K2PdI2Br4 (space group Imm2); r²SCAN+rVV10; formation energy -1.01 eV/atom
ErAu (space group Pm-3m); r2SCAN meta-GGA; volume per atom 22.1 Å³/atom [expt.: volume = 21.94 Å³/atom (diffraction)]
defect chalcopyrite zinc selenogallate; a fit to the RPA's screening (on r²SCAN's bands); screening parameter μ 1.21 Å⁻¹
NaSbN2 (space group I-42d); r2SCAN meta-GGA; magnetic moment 0.00 μB/atom
Ru2Se3Br (space group R-3); r2SCAN meta-GGA; calculated E_gap 0.05 eV
CaFe3O6 (space group C2/m); r²SCAN+U; maximum atomic magnetic moment μ_max 3.94 μB; spontaneous magnetization 0.37 T; magnetic energy difference ΔE = E_other − E_FM (lowest-energy other order) -4 meV per magnetic atom
magnesium orthotellurate (space group R-3); r²SCAN+rVV10; magnetic moment 0.00 μB/atom
Lu2Cr4Al3C3 (space group C2/m); r2SCAN meta-GGA; formation energy -0.38 eV/atom
Li3NbO4 (space group I-42m), no spin; r2SCAN meta-GGA; volume per atom 11.3 Å³/atom [expt.: Li3NbO4 (C2/m): volume = 9.39 Å³/atom (20 K, diffraction)]
EuPdSi (space group P213); r2SCAN meta-GGA; magnetic moment 2.32 μB/atom
magnesium wolframate (space group Imm2); DFT (PBE); formation energy -2.40 eV/atom [expt.: MgWO4 (P2/c): formation enthalpy = -1516 kJ/mol (298 K)]
Y5CAs3 (space group R3m), ISPIN = 1; r2SCAN meta-GGA; formation energy -1.24 eV/atom
Ba2YNbO6 (space group Fm-3m); r2SCAN meta-GGA; high-frequency dielectric constant ε_∞ (r2SCAN) 4.43
K4Au7Ge2 (space group R-3m); r2SCAN meta-GGA; formation energy -0.37 eV/atom
SrTiTeO6 (space group P312); r²SCANh; volume per atom 13.8 Å³/atom
Re6OsPd (space group P-6m2); r2SCAN meta-GGA; calculated E_gap 0.00 eV
Mn4Fe6C (space group Cmmm); r2SCAN meta-GGA; volume per atom 12.0 Å³/atom
CoAsO4 (space group Cmcm); r²SCAN+U; formation energy -1.29 eV/atom
SrCaRhH5 (space group P4/nmm); r2SCAN meta-GGA; calculated E_gap 0.57 eV
beryllium diboride (space group P63/mmc); DFT (PBE); G 184 GPa; tensile modulus 433 GPa [expt.: BeB2 (phase not stated): shear modulus = 154 GPa (ceramic, contains small amount of Be2B, density 2.25 g/cm3)]
SnI2F2 (space group R3); r²SCAN+rVV10; formation energy -1.55 eV/atom
Cu3Mn2In3Te8 (space group C2); r2SCAN meta-GGA; formation energy -0.40 eV/atom
Cr3NiB6 (space group Amm2); r2SCAN meta-GGA; maximum atomic magnetic moment μ_max 1.90 μB; spontaneous magnetization 0.32 T; magnitude of the spin polarization at the Fermi level 7 %
TiBrCl2 (space group Cmcm); r²SCAN+U+rVV10; maximum atomic magnetic moment μ_max 0.75 μB; spontaneous magnetization 0.00 T; magnetic energy difference ΔE = E_other − E_FM (lowest-energy other order) -290 meV per magnetic atom
PtBrCl (space group Pmn21); r²SCAN+rVV10; volume per atom 24.4 Å³/atom
silver tetrachloroaluminate (space group I-4), start: r²SCAN; GW (G0W0 from r²SCAN); calculated E_gap 6.41 eV
cubic manganese hexafluorozirconate; DFT (PBE); magnetic moment 0.00 μB/atom
Cs2CdFe(CN)6 (space group Fm-3m); HSE06 hybrid DFT; calculated direct band gap 5.97 eV
YCr2O6 (space group P-31m); r2SCAN meta-GGA; volume per atom 11.2 Å³/atom
Ca2Ru2O7 (space group Fd-3m); r2SCAN meta-GGA; transport spin polarization for the optimal current direction 0.0 %; largest altermagnetic splitting between spin-up and spin-down bands 0.00 eV; average altermagnetic spin splitting 0.000 eV; energy of the lowest non-altermagnetic order relative to the lowest altermagnetic order -5.7 meV per magnetic atom
NaOH·2H2O (space group P4mm); r²SCAN+rVV10; volume per atom 8.2 Å³/atom
CsTaAs2 (space group C2/c); r²SCAN+rVV10; mass per unit volume 5.37 g/cm^3; E_hull (compound itself excluded from the hull) 256 meV/atom; E_coh per atom 4.19 eV/atom; density of states at the Fermi energy 0.00 per eV per atom